Simulation summary

1. CuHg5Ag (Imm2, #44), using the AgAu5Cu cell parameters: HISS D(E) averaged from about 0.2 eV below to about 0.2 eV above E_F 0.204 states/eV per atom
2. SmIr3B (Pm-3m), -0.75% biaxial strain in the (001) plane: TM D(E) averaged from about 0.2 eV below to about 0.2 eV above E_F 1.507 states/eV per atom, spin polarization around the Fermi energy 66.14 %, maximum spin magnetic moment on a single atom 5.077 Bohr magnetons
3. Ni2CoNb3Si3 (P3m1, #156): BLYP (remark: doubtful: the average over energy may be far from the value at the Fermi level itself, and can even change the other way) D(E) averaged from about 0.2 eV below to about 0.2 eV above E_F 0.522 states/eV per atom
4. Ru2CeAs2 (I4/mmm, #139), (001) in-plane biaxial strain of +2%, no out-of-plane cell relaxation: DFT (LDA) D(E) averaged from about 0.2 eV below to about 0.2 eV above E_F 1.702 states/eV per atom, spin polarization around the Fermi energy 52.91 %, maximum spin magnetic moment on a single atom 0.513 Bohr magnetons
5. InCo2Mg (P4/mmm, #123): mBEEF D(E) averaged from about 0.2 eV below to about 0.2 eV above E_F 0.464 states/eV per atom, average Fermi velocity 4.724 10⁵ m/s
6. NiTi3S6 (R-3, #148): PBEsol+SOC D(E) averaged from about 0.2 eV below to about 0.2 eV above E_F 0.362 states/eV per atom
7. PbCdP2 (P-4m2, #115): DFT-HSE06 D(E) averaged from about 0.2 eV below to about 0.2 eV above E_F 0.025 states/eV per atom
8. Al2NiPt2Ru3 (P4/mmm, #123), [001], [110] shear strain component = +3.6%: mBEEF D(E) averaged from about 0.2 eV below to about 0.2 eV above E_F 0.925 states/eV per atom
9. Mn6BSi2 (P-62m, #189), FM: DFT-r2SCAN D(E) averaged from about 0.2 eV below to about 0.2 eV above E_F 0.454 states/eV per atom, spin polarization around the Fermi energy -9.73 %, maximum spin magnetic moment on a single atom 3.122 Bohr magnetons
10. RuCrMo2N4 (P-3m1, #164): DFT-r2SCAN D(E) averaged from about 0.2 eV below to about 0.2 eV above E_F 0.722 states/eV per atom
11. L10 PtCo, uniaxial strain ε = +1% along [001]: PBEsol+SOC D(E) averaged from about 0.2 eV below to about 0.2 eV above E_F 1.117 states/eV per atom, maximum spin magnetic moment on a single atom 1.780 Bohr magnetons, max. abs. orbital moment on a single atom 0.092 Bohr magnetons; vs expt.: PtCo (P4/mmm): ordered moment 1.7 μB (for Co, on a powder)
12. Ni5Cr3 (Cmmm, #65): DFT (LDA) (remark: doubtful) D(E) averaged from about 0.2 eV below to about 0.2 eV above E_F 1.342 states/eV per atom, spin polarization around the Fermi energy 36.09 %, maximum spin magnetic moment on a single atom 1.036 Bohr magnetons
13. Ga3PtAg3Ge2 (P-62m, #189): DFT-r2SCAN (remark: doubtful) D(E) averaged from about 0.2 eV below to about 0.2 eV above E_F 0.322 states/eV per atom
14. Ti3Si (Pm-3n, #223), using the V3Si cell parameters: MS-B86bl D(E) averaged from about 0.2 eV below to about 0.2 eV above E_F 1.065 states/eV per atom
15. Zr2SiGe3 (C2, #5): DFT (LDA) D(E) averaged from about 0.2 eV below to about 0.2 eV above E_F 0.341 states/eV per atom
16. AlIr3B (R-3m, #166), using the Ir3InB cell parameters: BEEF-vdW D(E) averaged from about 0.2 eV below to about 0.2 eV above E_F 0.607 states/eV per atom
17. B20 manganese monogermanide, uniaxial strain ε = +1.5% along [001]: DFT-r2SCAN D(E) averaged from about 0.2 eV below to about 0.2 eV above E_F 0.426 states/eV per atom, spin polarization around the Fermi energy -12.57 %, maximum spin magnetic moment on a single atom 2.552 Bohr magnetons; vs expt.: unstrained MnGe (B20 cubic, P213): ordered moment 1.83 μB (for Mn, 10 K, neutron powder diffraction)
18. VW2Se4Te2 (P3m1): DFT-r2SCAN D(E) averaged from about 0.2 eV below to about 0.2 eV above E_F 0.073 states/eV per atom, spin polarization around the Fermi energy -85.71 %, maximum spin magnetic moment on a single atom 1.104 Bohr magnetons
19. Ir3AgNiRh (Amm2, #38): DFT (LDA) D(E) averaged from about 0.2 eV below to about 0.2 eV above E_F 1.419 states/eV per atom
20. AlVBi2O6 (P4/mmm, #123): DFT-r2SCAN D(E) averaged from about 0.2 eV below to about 0.2 eV above E_F 0.237 states/eV per atom, spin polarization around the Fermi energy 83.68 %, maximum spin magnetic moment on a single atom 1.669 Bohr magnetons
21. Ag3Ni5 (Fmmm, #69), uniaxial strain ε = -3.6% along [100]: DFT (LDA) D(E) averaged from about 0.2 eV below to about 0.2 eV above E_F 1.515 states/eV per atom, spin polarization around the Fermi energy -65.42 %, maximum spin magnetic moment on a single atom 0.458 Bohr magnetons
22. PtNiNb5Ti (Pmm2, #25), (100)-plane biaxial strain: -1.5%: DFT-PBEsol D(E) averaged from about 0.2 eV below to about 0.2 eV above E_F 0.796 states/eV per atom, total energy per atom referenced to zero strain 9.827 meV/atom, avg. in-plane stress (+ = tension) -6.703 GPa
23. LiGe2 (R-3m, #166), uniaxial strain ε = +3% along [0001]: DFT (LDA) D(E) averaged from about 0.2 eV below to about 0.2 eV above E_F 0.337 states/eV per atom, average Fermi velocity 7.644 10⁵ m/s, total energy per atom referenced to zero strain 2.389 meV/atom, σ (uniaxial, tension positive) 1.411 GPa
24. Pd2Zn3 (P-3m1), +3% biaxial strain in the (0001) plane, other dimensions held: LDA (VWN) D(E) averaged from about 0.2 eV below to about 0.2 eV above E_F 0.368 states/eV per atom